Computed values

| crystal | space group | system | functional | calculated bandgap [eV] | lab value |
|---|---|---|---|---|---|
| C<sub>2</sub>H<sub>6</sub>Zn | P2<sub>1</sub>/c, #14 | on the lattice of C2H6Cd | vdW-DF3-opt2 | 4.07 | - |
| Co2PdSiO4 | Fmm2 | -1.5% biaxial strain in the (001) plane | HSE06 | 1.22 | - |
| ordered Zr<sub>0.5</sub>Ti<sub>0.5</sub>Ge<sub>0.5</sub>Si<sub>1.5</sub> | C2, #5 | +2.4% uniaxial strain along [001] | revTPSS | 0.00 | - |
| SnWO5 | C2 | +2% uniaxial strain along [010] | r²SCAN | 2.73 | - |
| Ru2PtAgAl6 | Amm2 | - | r²SCAN | 0.00 | - |
| γ-TiCu | P4/nmm, #129 | - | r²SCAN | 0.00 | - |
| VTe3 | Cmcm | at 0.5 GPa | r2SCAN+D3(BJ) | 0.00 | - |
| ordered SnSe<sub>0.5</sub>Te<sub>0.5</sub> | Cm, #8 | +0.5% uniaxial strain along [100] | HSE06 | 0.66 | - |
| ordered In<sub>0.125</sub>Ga<sub>0.375</sub>Al<sub>0.5</sub>N | P3m1, #156 | +2.25% uniaxial strain along [0001] | HSE06 | 2.38 | - |
| Ca<sub>2</sub>LaInCu<sub>2</sub>Se<sub>6</sub> | Pm, #6 | - | r²SCAN | 0.55 | - |
| Ti2AlC MAX phase | P63/mmc | +3% biaxial strain in the (10-10) plane | HSE06 | 0.00 | unstrained Ti2AlC (MAX phase, P63/mmc): band gap = 0 eV (a metal, no gap) |
| KNaSrCaBr6 | R3 | - | HSE06 | 5.70 | - |
| Nb<sub>2</sub>W<sub>2</sub>CN<sub>2</sub> | C2, #5 | C2 order | HSE06 | 0.00 | - |
| Sn5SSe3Te | I4mm | - | SOGGA11 | 0.00 | - |
| PbHgZn<sub>2</sub>Se<sub>4</sub> | P3m1, #156 | - | revPBE0 | 2.34 | - |
| Cd<sub>4</sub>HgZnTe<sub>6</sub> | P3m1, #156 | +3% uniaxial strain along [0001] | mBEEF | 0.45 | - |
| Ag<sub>3</sub>PS<sub>4</sub> | I-42m, #121 | -1% biaxial strain in the (001) plane | HSE06 | 2.22 | unstrained Ag3PS4 (Pmn21): band gap = 2.43 eV (powder, diffuse reflectance) |
| Bi<sub>2</sub>Se<sub>3</sub> | C2/m, #12 | at 3 GPa | rev-vdW-DF2 | 0.00 | Bi2Se3 (tetradymite, R-3m) at ambient pressure: band gap = 0.27 eV (298 K) |
| MoAs2 | Cmc21 | - | PBEsol+DMFT | 0.00 | MoAs2 (C2/m): band gap = 0 eV (a metal, no gap) |
| ordered HfSnS<sub>3.5</sub>Se<sub>0.5</sub> | P3m1, #156 | - | HSE06+D3 | 1.52 | - |
| SrCa2N2 | P-3m1 | - | HSE06 | 2.57 | - |
| Mn<sub>5</sub>Fe<sub>2</sub>Ni<sub>7</sub> | P4/mmm, #123 | - | HSE06 | 0.00 | - |
| SnCd3S4 | Pm | - | TM | 1.01 | - |
| Ru<sub>2</sub>Si | P6<sub>3</sub>/mmc, #194 | - | revTPSS | 0.00 | - |
| Tl<sub>2</sub>NbO<sub>3</sub>F | I4mm, #107 | -0.5% uniaxial strain along [100] | M06-2X | 5.84 | - |
| TiNiAl<sub>6</sub> | C2, #5 | -1.6% uniaxial strain along [100] | HSEsol | 0.00 | - |
| CTe<sub>2</sub> | P4<sub>2</sub>/mnm, #136 | - | HSE06+D3 | 1.66 | - |
| MoRh4Cu | I422 | - | HSE06 | 0.00 | - |
| Mo4SeTe7 | P3m1 | - | HSE06 | 0.78 | - |
| TaRuCoGa | F-43m, #216 | - | SOGGA | 0.00 | - |
| RuO4 | C2/c | at 1 GPa | SCAN | 2.80 | - |
| MgCd2Te3 | Cc | +1% uniaxial strain along [010] | HSE06 | 2.05 | - |